{"compound": "UZrN2 (uranium zirconium nitride)", "space_group": "R-3m", "method": "r2SCAN meta-GGA", "atomic volume [Å3/atom]": 13}
{"compound": "K3AuSn4", "space_group": "Pmmn", "method": "r2SCAN meta-GGA", "atomic volume [Å3/atom]": 36}
{"compound": "NaHF2", "space_group": "Pnma", "system": "nonmagnetic calculation", "experiment": "NaHF2 (R-3m): volume 11.98 Å³/atom (diffraction)", "method": "DFT (PBE)", "atomic volume [Å3/atom]": 17}
{"compound": "KInGeTe4", "space_group": "I-4", "method": "r2SCAN meta-GGA", "atomic volume [Å3/atom]": 39}
{"compound": "Na2C2O4", "space_group": "P21/c", "experiment": "volume 11.92 Å³/atom (295 K, diffraction)", "method": "r2SCAN meta-GGA", "atomic volume [Å3/atom]": 12}
{"compound": "Sr4FeRuO8 (strontium iron ruthenium oxide)", "space_group": "Cmmm", "method": "r2SCAN+U", "atomic volume [Å3/atom]": 14}
{"compound": "NaTiO(AsO4)", "space_group": "P21/c", "method": "r2SCAN meta-GGA", "atomic volume [Å3/atom]": 12}
{"compound": "TlHgOF", "space_group": "P21/m", "method": "r2SCAN+rVV10", "atomic volume [Å3/atom]": 19}
{"compound": "LaTl2", "space_group": "Cmmm", "method": "r2SCAN meta-GGA", "atomic volume [Å3/atom]": 30}
{"compound": "TbRh2Si2 (terbium rhodium silicide)", "space_group": "I4/mmm", "experiment": "volume 16.16 Å³/atom (diffraction)", "method": "DFT (PBE)", "atomic volume [Å3/atom]": 17}
{"compound": "Pb2MgF6 (lead magnesium fluoride)", "space_group": "P-31m", "method": "r2SCAN meta-GGA", "atomic volume [Å3/atom]": 16}
{"compound": "Cs2NbSeBr5", "space_group": "I4mm", "method": "r2SCAN+rVV10", "atomic volume [Å3/atom]": 34}
{"compound": "Gd2AsCl2", "space_group": "P-3m1", "method": "r2SCAN+rVV10", "atomic volume [Å3/atom]": 26}
{"compound": "CsPd2Se2", "space_group": "R-3m", "method": "HSEsol", "atomic volume [Å3/atom]": 28}
{"compound": "ZrBeC", "space_group": "P63/mmc", "method": "r2SCAN meta-GGA", "atomic volume [Å3/atom]": 10}
{"compound": "CuNi2TeO6", "space_group": "P-1", "method": "r2SCAN meta-GGA", "atomic volume [Å3/atom]": 10}